Calculated properties

Cu-Al compound CuAl in Cmcm, no. 63 by PET-OMat-S (machine-learned potential) → volume 13.7 Å³/atom; vs measured: CuAl (C2/m): volume = 14.03 Å³/atom (diffraction)